Simulation summary

* zinc-blende ZnSe [No. 216]: PET-MAD-S 1.6 (machine-learned potential) (remark: doubtful: it includes the strain energy of another functional's geometry) formation energy -0.9 eV per atom; vs expt.: formation enthalpy -163.2 kJ/mol (298 K)
* Ge5Si7 [Cm]: PET-OMat-S (machine-learned potential) bulk modulus 73 GPa
* tetragonal AgNi intermetallic [No. 123], +2.4% uniaxial strain along [001], other dimensions held: LDA (VWN) magnetic moment 0.1 μB per atom
* fluorite-type SrCl2 [No. 225], -2% biaxial strain in the (001) plane: DFT-PBE calculated smallest direct gap 5.431 eV; vs expt.: unstrained SrCl2 (Fm-3m): band gap 7.5 eV
* tetragonal cobalt nickel silicide CoNiSi2 [No. 123], -3.6% biaxial strain in the (100) plane: SCAN volume 10 Å³ per atom
* rhombohedral AuAgGa6 intermetallic [No. 166]: PET-OMat-S (machine-learned potential) volume 20 Å³ per atom
* orthorhombic CaCoGeO4 [No. 62]: PBE+U largest spin moment on one atom 2.730 μB
* trigonal ordered W0.5Mo0.5STe [No. 156], -0.75% biaxial strain in the (0001) plane: PBE0@PBE calculated smallest direct gap 2.572 eV
* YSc2In2N5 [Cm], +2% biaxial strain in the (001) plane, other dimensions held: r²SCAN+rVV10 electron effective mass 0.49 electron masses
* orthorhombic molybdenum vanadium sulfide Mo3VS8 [No. 44], +3% shear strain between [100] and [001]: PBE+D3(BJ) calculated band gap 0.0 eV
* trigonal sodium barium chromium fluoride NaBaCrF6 [No. 163]: PBE+U magnetic moment 0.3 μB per atom
* monoclinic tungsten molybdenum silicide W2MoSi6 [No. 12], -1% biaxial strain in the (010) plane: DFT-r2SCAN density of states within about 0.2 eV of the Fermi level 0.069 states/eV per atom, energy relative to the unstrained cell 4.770 meV/atom, mean in-plane stress, positive in tension -5.686 GPa
* Bi2ScSbTe6, sheet: MS2 electron effective mass 0.23 electron masses
* half-Heusler LuNiSb [No. 216]: DFT-PBE volume 21 Å³ per atom; vs expt.: volume 20.04 Å³/atom (diffraction)
* orthorhombic yttrium scandium aluminum nitride YScAl2N4 [No. 25], Pmm2 order with 62% unlike pairs: SevenNet-0 (machine-learned potential) volume 12 Å³ per atom
* monoclinic ordered W0.2Mo0.8As0.8P0.2 [No. 8], +2.4% biaxial strain in the (001) plane: DFT-PBEsol density of states within about 0.2 eV of the Fermi level 0.458 states/eV per atom, energy relative to the unstrained cell 22.72 meV/atom, mean in-plane stress, positive in tension 9.445 GPa
* Ti6AlInC2 [Pmma], +3% biaxial strain in the (100) plane, other dimensions held: DFT-PBEsol density of states within about 0.4 eV of the Fermi level 0.742 states/eV per atom, energy relative to the unstrained cell 26.64 meV/atom, mean in-plane stress, positive in tension 10.25 GPa
* Ga4TeSe3 [P3m1]: PET-OMat-S+D3(BJ) (machine-learned potential) elastic constant C44 9.05 GPa
* tetragonal lead hafnium tin oxide Pb2HfSnO6 [No. 123]: DFT-PBE (remark: doubtful: it includes the strain energy of another functional's geometry) formation energy -1.9 eV per atom
* rhombohedral W2CSi [No. 166], on the lattice of Ta2CSi: DFT-PBEsol mean distance to the nearest neighbour 2.298 Å, mean distance from the W site to its 3 nearest neighbours 2.134 Å
* hexagonal ordered Ba0.5Sr0.5Au5 [No. 191]: DFT-PBEsol volume 21 Å³ per atom
* InBSb2 [P3m1]: PET-OMat-S (machine-learned potential) shear modulus (Hill average) 16.20 GPa, Young's modulus (Hill average) 43.69 GPa, elastic constant C11 60.71 GPa, elastic constant C12 28.12 GPa, elastic constant C13 50.82 GPa, elastic constant C33 93.54 GPa
* Li2Ni3NbO8 [P63mc]: DFT-PBE volume 10 Å³ per atom
* ScSi2TaO8 [I-4]: DFT (LDA) (remark: doubtful: it includes the strain energy of another functional's geometry) formation energy -3.5 eV per atom
* monoclinic tantalum niobium vanadium oxide TaNb2VO10 [No. 6], +0.75% uniaxial strain along [100]: r²SCAN+D3(BJ) longest distance from Ta to its first shell of neighbours 2.165 Å, mean transverse strain -0.332 %
* cubic ordered Sn0.5Ge0.5 [No. 216], at 4.5 GPa: AM05 density of states at the Fermi level 0.019 states/eV per atom
* tetragonal molybdenum phosphide Mo3P [No. 121], +0.8% uniaxial strain along [100]: BLYP density of states within about 0.4 eV of the Fermi level 0.707 states/eV per atom
* ilmenite-type SnMnO3 [R-3], at 5 GPa: r²SCAN+rVV10 largest spin moment on one atom 4.497 μB
* trigonal ordered In0.25Ga0.25Al0.5N [No. 156]: DFT-PBEsol volume 12 Å³ per atom
* monoclinic palladium nickel germanide PdNiGe2 [No. 14], -1.5% biaxial strain in the (001) plane: DFT-PBE lattice constant a 6.948 Å, lattice constant b 5.522 Å, lattice constant c 7.070 Å, density 8.545 g/cm³, mean distance to the nearest neighbour 2.422 Å, shortest distance from Ni to its first shell of neighbours 2.387 Å
* cubic manganese gallium aluminum germanide Mn4Ga6Al7Ge4 [No. 216]: DFT-PBE largest spin moment on one atom 0.450 μB
* hexagonal Ga4N3P [No. 187]: DFT-PBEsol (remark: doubtful) density of states within about 0.2 eV of the Fermi level 0.024 states/eV per atom